DFT results

MGGAC predicts that tetragonal CHN in No. 107 has a calculated direct band gap of 8.092 eV.
rVV10 gives BiSb3P4Se4 in No. 1 (remark: without LO-TO splitting) a highest phonon wavenumber at q = 0 (without LO–TO splitting) of 374 cm⁻¹.
In the lab, NbLaO4 (monoclinic fergusonite, C2/c) shows a band gap of 4.35 eV (powder, UV-vis diffuse reflectance). DFT-HSE06 gives NbLaO4 in No. 141 a calculated direct band gap of 5.836 eV.
Experiment gives unstrained MgF2 (P42/mnm) a highest zone-centre phonon of 515 cm⁻¹ (polarized Raman scattering at room temperature). PBEsol+D3 gives rutile MgF2 in P42/mnm (-3% biaxial strain in the (001) plane) (remark: without LO-TO splitting) a highest phonon wavenumber at q = 0 (without LO–TO splitting) of 561 cm⁻¹.
r²SCAN+SOC gives NbAl4C5 in No. 87 (on the lattice of Hf4NbC5) a N(E) within ~0.2 eV of EF of 0.536 states/eV per atom.
DFT-HSE06 predicts that CsIBr2 in No. 194 has a calculated direct band gap of 3.102 eV.
DFT-HSE06 gives HgLaSbS in No. 166 (-3.6% biaxial strain in the (0001) plane, other dimensions held) a calculated VBM–CBM gap of 0.37 eV.
When unstrained Ni2SiO4 (Fd-3m) is measured, the volume is 9.30 Å³/atom (296 K, diffraction). DFT-HSE06 predicts that gamma-Ni2SiO4 (-0.5% uniaxial strain along [111]) has a mean atomic volume of 9.3 Å³/atom.